Compound, Symmetry, Method, Result, measured
LaNi2Sb2, C2/m, r2SCAN, absorptive part of the interband relative permittivity at 3 eV 10; absorptive part of the interband relative permittivity at 5 eV 12, -
Y4N2Se2S, C2/m, r2SCAN shifted to the HSE06 gap, refractive index at 589 nm at 52° to the c axis 2.53; refractive index at 589 nm in a direction 12° from the a axis 2.61; RI at 589 nm (along b) 2.61, -
Cu3Si2, R-3m, r2SCAN, DOS at EF 0.26 per eV per atom, -
Br8K2NaNp, P2/m, r2SCAN+rVV10 shifted to the HSE06 gap, calculated absorption onset energy minus bandgap 0.03 eV; energy at which direct absorption first reaches 10 per micrometre 3.29 eV; direct absorption coefficient at 589 nm 1.2 per μm; theoretical maximum power conversion efficiency of a 0.5 μm thick solar cell from direct absorption 10.3 %, -
Ag3PS3, R3c, r2SCAN, effective mass of holes in the a–b plane 0.46 m₀; hole mass parallel to the c-axis 1.2 m₀, -
Al2Ni6Tm3, Im-3m, r2SCAN, ħω_p 2.32 eV; √⟨v_F²⟩ 2.58 ×10⁵ m/s; λ × ρ0 27.1 ×10⁻¹⁶ Ω m², -
AsS2SbY4, P2/m, r2SCAN, wavelength of the reflectance dip 710 nm; dip reflectivity R_dip 20 %, -
HLiS, Ama2, r2SCAN, V/N 16 Å^3/atom, volume = 15.90 Å³/atom (diffraction)